First-principles data

When D019 Fe3Ge in P63/mmc is calculated with GGA-PBEsol, the lattice parameter a is 5.077 Å, the lattice parameter c is 4.160 Å, the volumetric mass density is 8.589 g/cc and the mean nearest-neighbor separation is 2.493 Å. Experiment gives it a = 5.175, c = 4.226 Å.

We ran PBE+D3(BJ) on Hf3Se2Te4 in P3m1, no. 156 and found that its atomic volume is 27.2 Å³ per atom.

We ran GGA-PBEsol on RuCoAl2 in Fm-3m and found that its bulk modulus is 206 GPa.

When CdSiO3 (cadmium metasilicate) in C2/m, no. 12 (at the lattice parameters of HgSiO3) is calculated with HSE06@PBE, the calculated direct gap E_g,dir is 3.528 eV. When unstrained CdSiO3 (P21/c) is measured, the band gap is 5.1 eV (powder, 10 K, synchrotron UV-VUV luminescence excitation edge).

When TaNbO4 in Cmmm, no. 65 is calculated with GGA-PBE, the N(E) within ~0.2 eV of E_F is 0.475 states/eV per atom.

When SnMoS4 in Imma (at 0.5 GPa) is calculated with GGA-PBEsol, the longest Mo bond length in the first coordination shell is 2.416 Å and the volumetric strain is -1.460 %.

When ZnIn2Se4 in I-4 is calculated with r²SCAN, the lowest optical-branch frequency at the BZ center (negative for an imaginary mode) is 67.45 cm⁻¹, the mean clamped-ion dielectric constant is 6.757 and the long-wavelength index of refraction (isotropic average) is 2.599. Experiment gives ZnIn2Se4 (I-4) an electronic permittivity of 6.84 (film, nanostructure, transmittance and reflectance).

We ran GGA-PBEsol on MgZn3O4 in Cm, no. 8 and found that its calculated E_gap is 1.34 eV. When Mg0.25Zn0.75O (alloy, wurtzite, P63mc) is measured, the band gap is 3.8 eV (film, 300 K, optical absorption).